DFT results

[r²SCAN+D3(BJ)] 1T-molybdenum disulphide, at a pressure of 4 GPa: computed band-gap energy = 0.00 eV
[HSEsol] Hf₃NiRu₂ (space group I4/mmm), ordering with I4/mmm symmetry, 67% of pairs unlike: computed band-gap energy = 0.00 eV
[GW (G0W0@r²SCAN)] As₄BGa₄P (space group Imm2), biaxially strained by -1% in the (100) plane: computed band-gap energy = 0.87 eV
[r2SCAN meta-GGA] Co₅CuPt₂ (space group Cmmm): computed band-gap energy = 0.00 eV
[r²SCAN+SOC] Ca2LaYMg4Si4 (space group C2/m): computed band-gap energy = 0.00 eV
[r²SCAN+SOC] GeMo₃Nb₃Pb (space group R3), uniaxial strain ∥ [0001]: +1%: computed band-gap energy = 0.00 eV
[r²SCAN+D3(BJ)] C₁₃H₁₁Br₂N₂Sb (space group Cm), at a pressure of 8 GPa: computed band-gap energy = 1.87 eV
[SOGGA11-X] Au₃KLiNaP₂ (space group R3m): computed band-gap energy = 2.11 eV
[HSE06 hybrid DFT] fcc iridium (space group Fm-3m), biaxially strained by -1.5% in the (110) plane: computed band-gap energy = 0.00 eV; vs experiment: unstrained Ir (Fm-3m): band gap = 0 eV (a metal, no gap)
[TPSS] C₂InMgZr₄ (space group P-6m2): computed band-gap energy = 0.00 eV
[HSE06 hybrid DFT] HfN₂SiZr₄ (space group P-6m2), biaxially strained by +1.2% in the (0001) plane: computed band-gap energy = 0.00 eV
[PBEsol+DMFT] ordered Hf₀.₇₅Ti₀.₂₅O₂ (space group Cmmm): computed band-gap energy = 2.83 eV
[DFT (PBEsol)] NiPt₂Zn (space group Pmmm), spin polarization neglected: computed band-gap energy = 0.00 eV
[HSE06+D3(BJ)] C₈H₁₄O₄ (space group P1) (remark: doubtful: the cell may not be fully relaxed): computed band-gap energy = 6.80 eV
[mBEEF] HfRuSi (space group P-62m): computed band-gap energy = 0.00 eV
[DFT (PBEsol)] Hf2ZrTiO8 (space group C2/m), +1.5% biaxial strain in the (001) plane: computed band-gap energy = 2.45 eV
[DFT-LDA] CuRu₄ (space group I4/m), [100], [001] shear strain component = +5.4%: computed band-gap energy = 0.00 eV
[TM] CaGa₂Mg₅ (space group Immm): computed band-gap energy = 0.00 eV
[B3LYP] GeO₈ScSiTa (space group I-4m2), (001) in-plane biaxial strain of +2.4%, no out-of-plane cell relaxation: computed band-gap energy = 5.51 eV
[WC] Na2O (space group Fd-3m): computed band-gap energy = 1.45 eV
[HSE06 hybrid DFT] NNbO₂Pb (space group P4/mmm): computed band-gap energy = 0.55 eV
[HSE06 hybrid DFT] SrTaNO2 (space group Pmc21): computed band-gap energy = 2.28 eV; vs experiment: SrTaNO2 (alloy, I4/mcm): band gap = 2.16 eV (diffuse reflectance)
[DFT (PBEsol)] Cu₂InSb (space group P2₁/m): computed band-gap energy = 0.00 eV
[HSE06 hybrid DFT] Hf₃In (space group P6₃/mmc): computed band-gap energy = 0.00 eV
[DFT (PBEsol)] Cd₂La₅Sn (space group I4/mcm), (001) in-plane biaxial strain of -3.6%, no out-of-plane cell relaxation: computed band-gap energy = 0.00 eV
[AM05] AsPdRu (space group F-43m), constrained to the RuPdP lattice: computed band-gap energy = 0.00 eV
[rev-vdW-DF2] ordered Ba₂.₅Sr₁.₅CaZn (space group I4mm), ordering with I4mm symmetry, 29% of pairs unlike: computed band-gap energy = 0.00 eV
[r2SCAN meta-GGA] Al₄HgP₄Te (space group R3m): computed band-gap energy = 0.18 eV
[DFT (PBEsol)] Al₆Co₂Cu₃Ni (space group Pm), uniaxial strain ∥ [001]: +4.5%, transverse dimensions constant: computed band-gap energy = 0.00 eV
[optB88-vdW] ordered TiTa₀.₅Nb₀.₅Co₂Al₂ (space group Cm), (001) in-plane biaxial strain of +3%, no out-of-plane cell relaxation: computed band-gap energy = 0.00 eV
[HSE06 hybrid DFT] Nb2Sn (space group I4/mmm): computed band-gap energy = 0.00 eV
[HSE06 hybrid DFT] In2ZrCl6 (space group P-31m), at 3 GPa: computed band-gap energy = 2.26 eV